crystal  space group  theory  volume [Å³ per atom]  experiment
Cs2CdSiO4  I-4, no. 82  r²SCAN  18.6  -
rock-salt CsBr  -  r2SCAN+rVV10  47.1  -
3R-WS2  -  r2SCAN+rVV10  18.1  volume = 17.74 Å³/atom (diffraction)
RaYPt2  Pmmn, no. 59  r²SCAN  27.5  -
Th3P4-type Ti3N4  I-43d, no. 220  r²SCAN  9.1  -
NpCu6Si2  P4/mmm  r²SCAN  14.0  -
KBiTe2  R-3m, no. 166  r²SCAN  37.2  -
ZnSiCl  P-3m1, no. 164  r2SCAN+rVV10  22.0  -
Ag3I2Cl  Cmcm  r2SCAN+rVV10  25.9  -
Sc2Rh4PtB2Te  P4/mbm, no. 127  GGA-PBEsol  14.0  -
Pd2P  P-62m, no. 189  r²SCAN  14.4  -
La2C2Te  C2/c  r2SCAN+rVV10  23.7  -
MgMnSi  P4/nmm  r²SCAN  16.7  -
SrCaBe4As4  P4/mmm, no. 123  r2SCAN+rVV10  17.8  -
GaSbO4  P21212, no. 18  r2SCAN+rVV10  10.5  -
BaLa5In2  P4/mmm, no. 123  r2SCAN+rVV10  33.3  -